| Formula | Space group | Case | Method | Remark | Result | experiment |
|---|---|---|---|---|---|---|
| double perovskite LiLa2RuO6 | - | - | PBE | not the ground state | largest local magnetic moment (spin contribution) 1.476 μ_B | ordered moment 2.2 μB (powder, for Ru, neutron diffraction) |
| In5ScN6 | Pmm2 | - | MACE-MPA-0 (machine-learned potential) | - | average volume per atom 15.9 Å³ per atom | - |
| FeCo2PtB4 | Pm | - | PBEsol | doubtful | density of electronic states g(E) within roughly 0.2 eV on either side of the Fermi level 0.240 states/eV per atom | - |
| rhombohedral ordered Ge0.25Si0.75C | R3m | pressure: 15 GPa | LAK | - | density of electronic states g(E) within roughly 0.2 eV on either side of the Fermi level 0.086 states/eV per atom | - |
| tetragonal Sr2TiBiSe6 | P4/mmm | - | PBE | - | formation energy -0.89 eV/atom | - |
| tetragonal BaPb3Al2Bi2O12 | I4mm | - | SevenNet-0 (machine-learned potential) | without LO-TO splitting | highest phonon wavenumber at q = 0 (without LO–TO splitting) 701 cm⁻¹ | - |
| orthorhombic Mn2SeSO8 | Amm2 | under biaxial strain of +1% in the (001) plane | r²SCAN | - | cell length a 6.852 Å; b 5.498 Å; c lattice constant 8.095 Å; mass density 3.800 g/cm^3; avg. NN distance r_NN 1.650 Å; shortest Se–neighbor distance in the first coordination shell 1.638 Å | - |
| MnNi2Ge2 | Cmcm | -1% biaxial strain in the (100) plane | LDA | doubtful | average volume per atom 12.6 Å³ per atom | - |
| trigonal B3N2Sb | P31m | - | rev-vdW-DF2 | - | lowest zone-center optical phonon frequency (negative if imaginary) 254.6 cm⁻¹ | - |
| orthorhombic Pt3Zn3Sn2 | Pmm2 | - | r2SCAN+rVV10 | - | density of electronic states g(E) within roughly 0.2 eV on either side of the Fermi level 0.352 states/eV per atom | - |
| B2 AlRu | Pm-3m | - | MACE-MPA-0 (machine-learned potential) | - | isotropic shear modulus μ (Hill approximation) 120.6 GPa; VRH-averaged elastic modulus E 298.6 GPa; elastic stiffness coefficient c11 354.8 GPa; elastic stiffness coefficient c12 107.8 GPa; elastic stiffness coefficient c44 118.7 GPa; polycrystalline Poisson's ratio ν (Hill average) 0.238 | shear modulus 106 GPa (polycrystal, experimental column of Table 8), Young's modulus 267 GPa (B2), Poisson's ratio 0.28 (polycrystal, experimental column of Table 8) |
| BiInSb4Te9 | - | atomically thin sheet, both in-plane lattice constants changed by +1.6% | PBE | doubtful | valence band maximum below the vacuum level 4.87 eV | - |
| trigonal FeCo4Ni | P3m1 | - | PBEsol | - | density of electronic states g(E) within roughly 0.2 eV on either side of the Fermi level 0.920 states/eV per atom; near-E_F spin polarization -53.58 %; largest local magnetic moment (spin contribution) 2.257 μ_B | - |
| hexagonal TiNbN2 | P-6m2 | - | PBEsol | - | formation energy -1.51 eV/atom | - |
| InSbSeTe2 | - | atomically thin sheet | WC | doubtful | valence band maximum below the vacuum level 5.39 eV | - |
| orthorhombic GeSi2O6 | C222 | under biaxial strain of -3% in the (001) plane | PBE | doubtful | directional harmonic mean hole mass ⟨1/m_h*⟩⁻¹ 2.285 m₀ | - |
| tetragonal ordered Mg0.25Zn0.75O | I-42m | - | rigid-ion Morse (force field) | - | average volume per atom 11.8 Å³ per atom | - |
| trigonal ordered In0.5Ga0.5S0.25Se0.75 | P3m1 | - | LDA | - | directional harmonic mean hole mass ⟨1/m_h*⟩⁻¹ 0.315 m₀ | - |
| cubic MnAl | Pm-3m | - | PBE | doubtful: it includes the strain energy of another functional's geometry | formation energy -0.22 eV/atom | MnAl (phase not stated): formation enthalpy -43.4 kJ/mol |
| α-Fe | - | - | rSCAN | - | magnetization M 2.63 Bohr magnetons per atom | saturation moment per atom 2.2 μB (bcc) |
| orthorhombic Ni3Pd3Sn2 | Pmm2 | in the Ni3Cu3Sn2 lattice | PBEsol | - | density of electronic states g(E) within roughly 0.2 eV on either side of the Fermi level 0.473 states/eV per atom | - |
| HfZrO4 | Pmmn | +0.8% biaxial strain in the (001) plane | LDA | - | distance from Hf to its farthest first-shell neighbor 2.324 Å; perpendicular strain ε_⊥ along the (001) normal -0.330 % | - |
| tetragonal ZnF2 | - | +1.6% [100] uniaxial strain, lateral dimensions fixed | PBEsol | - | static dielectric constant κ 7.9 | - |
| cubic TiW | Pm-3m | uniaxially strained by +2.4% along [111] | RPBE | - | density of electronic states g(E) within roughly 0.2 eV on either side of the Fermi level 1.746 states/eV per atom; mean Fermi speed 4.249 10⁵ m/s; E_strain 4.443 meV per atom; longitudinal stress in uniaxial tension (+) or compression (−) 3.602 GPa | - |